Simulation summary

revTPSS run on Pb₆SSe₅ (space group Cm, monoclinic) finished: directional harmonic mean hole mass ⟨1/mh*⟩⁻¹ = 0.282 m_e
CHGNet 0.3.0 (machine-learned potential) run on BaSrHf₂O₆ (space group P4/mmm, tetragonal) finished: incompressibility = 157 GPa
DFT-LDA run on CuZn₆O₇ (space group Imm2, orthorhombic) (remark: doubtful) finished: formation energy = -1.65 eV atom⁻¹
DFT (PBEsol) run on NiAs-type TiTe (remark: doubtful: it includes the strain energy of another functional's geometry) finished: formation energy = -0.68 eV atom⁻¹
DFT (PBEsol) run on TiB (space group Pnma) finished: computed VBM–CBM gap = 0.00 eV; vs measured: band gap 0 eV (a metal, no gap)
DFT (PBE) run on Pt₂Si (space group P6₃/mmc, hexagonal) finished: formation energy = -0.44 eV atom⁻¹; vs measured: Pt2Si (I4/mmm): formation enthalpy -190 kJ/mol (298.15 K, calorimetry)
DFT-LDA run on Ba₂TiNbS₆ (space group P3̄m1, trigonal) (remark: doubtful) finished: D(E) averaged from about 0.2 eV below to about 0.2 eV above EF = 0.111 states/eV per atom
MACE-MPA-0 (machine-learned potential) run on MnFePdNi (space group Cmmm, orthorhombic), at 1.5 GPa (remark: doubtful: it relaxed to a cell whose proportions differ from the given one's by over 8%) finished: atomic volume = 13.2 Å³/atom
Stillinger-Weber (force field) run on WMoS₂Se₂, two-dimensional structure finished: min. optical phonon freq. at Γ (imag. as negative) = 74.99 cm^-1
DFT (PBE) run on MnZn₃ (space group P4/mmm, tetragonal), +1.6% biaxial strain in the (001) plane finished: unit cell dimension a = 3.940 Å, cell length c = 3.601 Å, ρ_calc = 7.457 g/cm3, average nearest-neighbor distance = 2.669 Å, minimum first-shell distance around Zn = 2.669 Å, maximum distance from Zn to its first-shell neighbors = 2.786 Å
HSE06 hybrid DFT run on cubic PbTiO₃ finished: computed VBM–CBM gap = 2.78 eV
DFT (PBEsol) run on ilmenite-type ZnGeO3 (space group R-3) finished: CBM effective mass = 0.23 m_e
DFT (PBE) run on Al3PAsSb (space group P3m1) finished: atomic volume = 25.0 Å³/atom
optB88-vdW run on HfTeSe (space group P3m1, trigonal) finished: formation energy = -1.17 eV atom⁻¹
DFT (PBEsol) run on TlY₂CuS₄ (space group Cmcm, orthorhombic) finished: incompressibility = 62 GPa
DFT (PBE) run on CuMnAs (space group Pmm2), +1% biaxial strain in the (001) plane, other dimensions held finished: D(E) averaged from about 0.2 eV below to about 0.2 eV above EF = 0.604 states/eV per atom, spin polarization near EF = 12.39 %, largest on-site spin moment = 3.230 μ_B; vs measured: CuMnAs (Pnma): ordered moment 4.3 μB (for Mn, give or take 0.2, at 6 K, by neutron diffraction, on a single crystal of Cu₀.₉₈Mn₀.₉₆As)